DFT results

Q: What does LMBJ give for PbPtO3 (Cmcm) (on the lattice of BaPtO3)?
A: The harmonic mean of the directional hole effective masses is 1.000 m_0.

Task: estimate the revTPSS result for AgCuZnSiS4 (I-4).
Answer: calculated minimum direct band gap 1.240 eV

Experiment gives C4H8N2O4 (C2/m) at ambient pressure a volume of 9.35 Å³/atom (diffraction).
Task: estimate the r2SCAN+D3(BJ) result for C4H8N2O4 (C2/m) (at 8 GPa).
Answer: average volume per atom 7.4 A^3/atom

In experiments on CO2 (Pa-3) at ambient pressure, the volume is 14.82 Å³/atom (150 K, diffraction).
Q: What does rVV10 give for carbon dioxide (#62) (at 2 GPa)?
A: The average volume per atom is 12.3 A^3/atom.

Q: What does PBEsol give for Ge2 La1 Pt1 Si1 (#107)?
A: The bulk modulus B_0 is 114 GPa.

Task: estimate the rVV10 result for C2H6Cl5SeTa (Cmc21).
Answer: enthalpy of formation -0.74 eV atom⁻¹

Task: estimate the HSE06 result for Bi2 Cu1 K1 O2 Se2 (#115) (on the lattice of AgCuBi2O2Se2).
Answer: average nearest-neighbor distance 2.546 Å and average distance from the K site to its 8 nearest neighbors 2.788 Å

Q: What does MACE-MPA-0 (machine-learned potential) give for LiGeBiTe3 (P3m1) (remark: without LO-TO splitting)?
A: The highest phonon wavenumber at q = 0 (without LO–TO splitting) is 193 cm^-1.

Q: What does HISS give for C4H12Br4CuN2 (#15) (at 9 GPa)?
A: The calculated energy band gap is 2.33 eV.

Task: estimate the LDA (VWN) result for Co1 Cu3 Pt2 (#47).
Answer: magnetic moment per atom 0.39 μB per atom

Q: What does MACE-MPA-0 (machine-learned potential) give for Ca2 Se3 Y1 (#164)?
A: The enthalpy of formation is -1.94 eV atom⁻¹.

Q: What does PBEsol give for molybdenum triboride (#166)?
A: The bulk modulus B_0 is 283 GPa.

Task: estimate the PET-MAD-S 1.6 (machine-learned potential) result for Rb6H4ClF (C2/m).
Answer: lowest zone-center optical phonon frequency (negative if imaginary) 41.22 cm^-1

Task: estimate the v2-sregTM result for Co3 Mn2 Ni1 Pd2 (#115).
Answer: average DOS within approximately ±0.2 eV of the Fermi level 0.819 states/eV per atom, spin polarization P close to the Fermi level -55.98 % and highest spin magnetic moment among all atomic sites 3.642 μB

Task: estimate the HSE06 result for Au2 Pt7 (#162).
Answer: lowest zone-center optical phonon frequency (negative if imaginary) 58.35 cm^-1

Q: What does LAK give for As5 Ga1 In5 N1 (#8) (at 2 GPa)?
A: The average DOS within approximately ±0.4 eV of the Fermi level is 0.077 states/eV per atom.

Q: What does N12 give for Hg5 Pb1 S3 Se3 (#156)?
A: The enthalpy of formation is -0.13 eV atom⁻¹.

Q: What does r2SCAN+SOC give for Au8Ag3 (C2/m) (remark: doubtful: it includes the strain energy of another functional's geometry)?
A: The enthalpy of formation is -0.06 eV atom⁻¹.

Q: What does HSE06 give for Gd2CN2O2 (P-3m1) (-1.6% biaxial strain in the (0001) plane)?
A: The highest spin magnetic moment among all atomic sites is 6.843 μB.

Q: What does PBEsol give for Co1 Ir1 Zr2 (#166)?
A: The v_t (polycrystal) is 2.105 km s⁻¹ and the elastic-constant Debye temperature T_D is 276.9 K.

Task: estimate the GFN1-xTB (tight binding) result for Ge11 Sn1 (#21) (-1.5% biaxial strain in the (010) plane).
Answer: average volume per atom 24.5 A^3/atom

Q: What does sX-LDA give for Ag2 Cd1 Se2 Si1 Te2 (#6)?
A: The calculated energy band gap is 0.80 eV.

Task: estimate the LDA result for ordered Cd0.2Mg0.8S0.6Te0.4 (#44) (remark: doubtful: it includes the strain energy of another functional's geometry).
Answer: enthalpy of formation -1.07 eV atom⁻¹

Q: What does PBEsol give for strontium hexafluoroplumbate (#148)?
A: The conduction-band effective mass is 0.65 m_0.